Computed values

Rb2Ag2F5 (space group P4/mmm) by r2SCAN meta-GGA (remark: the magnetic order is undecided) => net moment 0.00 μB per atom
Zn2RhLa (space group #63) by DFT (PBE) => energy of formation -0.55 eV per atom
cadmium germanium nitride (space group #122) by HSEsol => net moment 0.00 μB per atom
Fe3Mn3Si2P (space group #189), transition: Curie by PBE linear response, Monte Carlo => Curie temperature by linear response 1011 K
HfRb2I6 (space group #164) by r²SCAN+rVV10 => volume 41.6 Å³ per atom
monoclinic Ta2NiSe5 by r²SCAN+rVV10 => volume 22.2 Å³ per atom
bismuth iodide (space group #176) by DFT (PBE) => density 4.21 g/cm³, energy above competing phases 81 meV/atom, cohesive energy 2.02 eV/atom [lab value: BiI3 (R-3): density 5.778 g/cm³ (293 K), cohesive energy 1.62 eV per atom (heats of formation)]
Ni6GaSe2 (space group I4mm) by r2SCAN meta-GGA => volume 13.1 Å³ per atom
SnInIr (space group #216) by r2SCAN meta-GGA => shear modulus 37 GPa, Young's modulus 101 GPa
NiK2As2 (space group #141) by DFT (PBE) => density 3.44 g/cm³, energy above competing phases 81 meV/atom, cohesive energy 2.83 eV/atom
AlCoFeZr (space group #216) by r2SCAN meta-GGA => volume 14.2 Å³ per atom
BaHf(BO3)2 (space group R-3) by r2SCAN meta-GGA => volume 13.0 Å³ per atom [lab value: BaHf(BO3)2 (R3c): volume 13.00 Å³/atom (295 K, diffraction)]
Ho2B3F15 (space group #194) by HSE06 hybrid DFT (remark: 4f levels left out) => calculated band gap 8.98 eV
Al3Au2AgLu3 (space group #189) by r2SCAN meta-GGA => energy of formation -0.70 eV per atom
Ir5Sr2B4 (space group #69) by r2SCAN meta-GGA => energy of formation -0.65 eV per atom
CrCl (space group P4/nmm) by HSE06 hybrid DFT => band gap by HSE06 1.07 eV
FeGeO3 clinopyroxene (space group C2/c) by r²SCAN+U => density 5.11 g/cm³, energy above competing phases 8 meV/atom
Fe3Mo (space group #194) by DFT (PBEsol) => density 9.78 g/cm³, states at Fermi level 1.12 per eV per atom
antifluorite Li2S (space group Fm-3m) by HSE06 hybrid DFT => net moment 0.00 μB per atom
CuY (space group #221) by r2SCAN meta-GGA => density 6.10 g/cm³, energy above competing phases 21 meV/atom, cohesive energy 4.23 eV/atom, states at Fermi level 0.53 per eV per atom
FeMnO3 (space group #62) by r2SCAN meta-GGA => density 4.76 g/cm³, energy above competing phases 32 meV/atom, cohesive energy 5.13 eV/atom [lab value: FeMnO3 (bixbyite, Ia-3): density 4.945 g/cm³]
barium zincate (space group #122) by r2SCAN meta-GGA => energy of formation -2.17 eV per atom
Au3Pd4Ho (space group #139) by vdW-DF3-opt2 => energy of formation -0.52 eV per atom
Mn2MgNaSe4 (space group #82) by r2SCAN meta-GGA => energy of formation -1.01 eV per atom